When a two-dimensional crystal of ordered MoSe<sub>0.5</sub>S<sub>1.5</sub> (+2.4% uniaxial strain along a shortest lattice vector) is calculated with LDA, the computed energy gap is 1.61 eV.

When InSb3S6 (space group R3m) is calculated with r²SCAN+rVV10, the computed energy gap is 0.57 eV.

We ran GW (G0W0@PBE) on MgZnSeTe (space group P3m1) and found that its computed energy gap is 2.70 eV.

When TlAlPAs (space group Pmm2) (at 1 GPa) is calculated with HSE06, the computed energy gap is 0.58 eV.

Experiment gives ZnTe (P63mc) a band gap of 2.3 eV (nanostructure, micro-photoluminescence of single nanowires at room temperature). We ran PBE0@PBE on hexagonal zinc telluride (space group P6<sub>3</sub>mc) and found that its computed energy gap is 2.92 eV.

When ZrReSi (space group P-62m) is calculated with TPSS, the computed energy gap is 0.00 eV.

Experiment gives Ce (β, hexagonal, P63/mmc) a band gap of 0 eV (metallic, no gap). When cerium metal (Ce) (space group Fm-3m) (started as fcc) is calculated with PBEsol, the computed energy gap is 0.00 eV.

We ran PBEsol on NiCuIn3 (space group P3m1) (-1.5% uniaxial strain along [1-100], other dimensions held) and found that its computed energy gap is 0.00 eV.